First-principles data

Calculations on VTa₃Hf₂C₄ (C2) with PET-MAD-S 1.6 (machine-learned potential) yield a Voigt–Reuss–Hill shear modulus of 131.4 GPa, a VRH Young's modulus of 325.4 GPa, a frequency of the highest optical mode at Γ in the computed cell of 721.2 cm-1, a formation energy referenced to the Immm phases of HfV₂C₂ and HfTa₂C₂ of 17.13 meV atom⁻¹, a ν (Hill average) of 0.238 and a longitudinal sound velocity vl (polycrystalline) of 5.518 km/s.
With r2SCAN, we obtain for CuMo₇ (P4/mmm) (keeping the Mo₇Ag lattice) a D(E) averaged from about 0.2 eV below to about 0.2 eV above EF of 0.873 states/eV per atom.
Calculations on ZnMgGeSe₄ (I4̄) with r2SCAN yield a harmonic average of the effective mass of holes over crystal directions of 0.625 m_0.
With r2SCAN+D4, we obtain for CuSeO₃ (P1̄) (under 8 GPa) (remark: not the ground state) a magnetization M of 0.20 μB/atom. Experimentally, CuSeO3 (Pnma) at ambient pressure has a saturation moment per atom of 0.14 μB (powder, magnetometry).
With LAK, we obtain for HfZrSi4C6 (Cm) a calculated Eg^dir of 0.930 eV.
Calculations on TlLiKSb (R3m) with AM05 (remark: doubtful: the gap is so narrow that the bands may be inverted) yield a CBM effective mass of 0.27 m_0.
Calculations on Au₄Nb (I4/m) (-2.4% [001] uniaxial strain) with HSEsol yield a calculated VBM–CBM gap of 0.00 eV.
With HSE06, we obtain for Ba₅Sb₂OTe (P4/mmm) a formation energy from the elements of -1.73 eV per atom.
With TPSSh, we obtain for SnNa₂GeTe₄ (Fmm2) a calculated Eg^dir of 0.898 eV.
Calculations on Al₉Nb₂Ti (Fmmm) (under 7.5 GPa) with PBEsol yield a V/N of 14.8 Å³ per atom.
With LDA, we obtain for ZrHfN₂ (P4/mmm) a D(E) averaged from about 0.2 eV below to about 0.2 eV above EF of 0.300 states/eV per atom, a Fermi-surface average of vF of 10.28 10⁵ m/s and a relative energy vs. the P63/mmc polymorph of 38.61 meV atom⁻¹.
Calculations on NbZr3CN3 (Pmm2) with PBEsol yield a bulk modulus B0 of 274 GPa.
Calculations on TaMn4Ru (F-43m) (-1% biaxial strain in the (111) plane) with HISS yield a D(E) averaged from about 0.2 eV below to about 0.2 eV above EF of 0.456 states/eV per atom, an energy difference ΔE with respect to the unstrained lattice of 4.015 meV atom⁻¹ and a mean in-plane stress σ∥ (positive = tensile) of -5.439 GPa.
Calculations on InCdSbS (R3m) with HSE06 yield a V/N of 30.5 Å³ per atom.
With r2SCAN+rVV10, we obtain for TiPTe (Immm) (keeping the TiPSe lattice) a calculated VBM–CBM gap of 0.00 eV.
With B3PW91, we obtain for Li₂SiN₂ (I4/mmm) (keeping the Li₂CN₂ lattice) a calculated VBM–CBM gap of 1.89 eV.
With SevenNet-l3i5 (machine-learned potential), we obtain for Mo₂WV₂ (R3̄m) a bulk modulus B0 of 256 GPa.
With r2SCAN, we obtain for Zn₂HgSeTe₂ (Imm2) a V/N of 28.7 Å³ per atom.
Calculations on SnZnSe2 (R3m) with LDA (remark: doubtful: the gap is so narrow that the bands may be inverted) yield a CBM effective mass of 0.30 m_0.
With SevenNet-l3i5 (machine-learned potential), we obtain for Pt₃ZrSc₂ (Immm) (remark: without LO-TO splitting) a highest Γ-point phonon frequency of 220 cm-1.
Calculations on Al5N2P2Sb (R3m) with PET-OMat-S (machine-learned potential) (remark: without LO-TO splitting) yield a highest Γ-point phonon frequency of 693 cm-1.
Calculations on Al₄CO₄ (Cmc2₁) (+1% [010] uniaxial strain) with PBEsol (remark: without LO-TO splitting) yield a highest Γ-point phonon frequency of 888 cm-1.
Calculations on Ti₂PbCaO₆ (Pmm2) with PET-OMat-S (machine-learned potential) yield a bulk modulus B0 of 68 GPa.
With r2SCAN, we obtain for Mo3Cu (Pm-3n) a V/N of 14.6 Å³ per atom.
With LDA, we obtain for BaGa3Al (I4mm) a D(E) averaged from about 0.2 eV below to about 0.2 eV above EF of 0.313 states/eV per atom.
Calculations on ZnPt₂ScLa (I4̄m2) (keeping the SrScPt₂Zn lattice) with PBEsol yield a D(E) averaged from about 0.2 eV below to about 0.2 eV above EF of 0.741 states/eV per atom, a direction-averaged Drude plasma frequency of 3.816 eV, an intraband plasma energy for polarisation parallel to the basal plane of 3.960 eV, a c-axis Drude plasma frequency of 3.511 eV, a direction-averaged ρλ of 13.36 10⁻¹⁶ Ω m² and a (ρλ)_ab of 12.12 10⁻¹⁶ Ω m².
Calculations on AlSbSiSe (P3m1) with r2SCAN+D4 yield a formation energy from the elements of -0.34 eV per atom.
Calculations on Al₂In₄AsSb₅ (P3m1) with LDA yield a formation energy from the elements of -0.13 eV per atom.
Calculations on SnSr₆O₈ (Fm3̄m) with r2SCAN yield a unit-cell parameter a of 10.13 Å, a mass density of 4.929 g/cm3 and an average nearest-neighbor distance of 2.347 Å.
Calculations on Pt₂YCa (Amm2) with BLYP yield a V/N of 23.8 Å³ per atom.
With LDA, we obtain for Pd₈Pt₂NbTa (C2/m) a D(E) averaged from about 0.4 eV below to about 0.4 eV above EF of 0.673 states/eV per atom.
With PET-OMAD-S (machine-learned potential), we obtain for ZrTaN (P4/nmm) a Voigt–Reuss–Hill shear modulus of 70.38 GPa, a VRH Young's modulus of 184.0 GPa, a single-crystal elastic constant C11 of 308.3 GPa, a single-crystal elastic constant C12 of 195.6 GPa, a single-crystal elastic constant C13 of 96.58 GPa and a single-crystal elastic constant C33 of 165.6 GPa.